[PET-MAD-S 1.6 (machine-learned potential)] BaSrIrGa (space group R3m, no. 160): mean atomic volume = 34.6 Å3/atom
[HISS] BaSrAuAg (space group F-43m, no. 216): mean atomic volume = 31.8 Å3/atom
[PBEsol] rubidium hexachlorotellurate(IV) (space group I4/m, no. 87): mean atomic volume = 29.8 Å3/atom; vs measured: Rb2TeCl6 (Fm-3m): volume = 29.77 Å³/atom (diffraction)
[PBEsol] Ca2HfZrSbP3 (space group Pm, no. 6): mean atomic volume = 21.9 Å3/atom
[r2SCAN+SOC] Ta3AlC2 MAX phase: mean atomic volume = 13.2 Å3/atom; vs measured: volume = 13.18 Å³/atom (293 K, diffraction)
[rVV10] VTe2 (space group R3m): mean atomic volume = 26.5 Å3/atom; vs measured: VTe2 (C2/m): volume = 24.47 Å³/atom (diffraction)
[r2SCAN] CsInW2O8 (space group P-3m1): mean atomic volume = 20.4 Å3/atom
[r2SCAN-L] CsAlC2O6 (space group R-3, no. 148): mean atomic volume = 13.1 Å3/atom
[rVV10] Li2ZrCl6 (space group R-3): mean atomic volume = 22.4 Å3/atom
[LDA] LaNi4Zn (space group Cmmm): mean atomic volume = 13.7 Å3/atom
[MACE-MPA-0+D3(BJ) (machine-learned potential)] GaAl2P3 (space group I-4m2, no. 119), uniaxial [001] strain of -1.2%: mean atomic volume = 20.1 Å3/atom
[HISS] Hf2TaSn (space group Cmcm): mean atomic volume = 20.4 Å3/atom
[MACE-MPA-0 (machine-learned potential)] Li2Mg2AlGaO6 (space group C2, no. 5): mean atomic volume = 8.9 Å3/atom
[r2SCAN] Sc2ZrTiIn2 (space group P-3m1, no. 164): mean atomic volume = 21.9 Å3/atom
[HSE06] CaVB4 (space group P6/mmm, no. 191): mean atomic volume = 9.5 Å3/atom
[PBEsol+D3(BJ)] Mg5Se2STe2 (space group Cm): mean atomic volume = 27.7 Å3/atom
[optB88-vdW] Ca2ZnSi (space group Amm2, no. 38): mean atomic volume = 24.8 Å3/atom
[LDA] AuBiOS (space group Cmme): mean atomic volume = 17.6 Å3/atom
[HSEsol+SOC] TiMo3B4 (space group Pmm2): mean atomic volume = 10.0 Å3/atom
[vdW-DF-C09] InAlPSb (space group Pmm2, no. 25): mean atomic volume = 27.3 Å3/atom
[BEEF-vdW] NbZn2Ga (space group P4/mmm), -0.75% uniaxial strain along [100]: mean atomic volume = 15.5 Å3/atom
[OFR2] Ru2RhAl3 (space group Cmmm, no. 65): mean atomic volume = 13.2 Å3/atom
[PET-MAD-S 1.6 (machine-learned potential)] rhombohedral molybdenum diboride, under an applied pressure of 5 GPa: mean atomic volume = 9.0 Å3/atom; vs measured: MoB2 (P6/mmm) at ambient pressure: volume = 8.27 Å³/atom (diffraction)
[PET-OMat-S (machine-learned potential)] Sn3Ge2Si3 (space group P3m1, no. 156), under an applied pressure of 1.5 GPa: mean atomic volume = 26.0 Å3/atom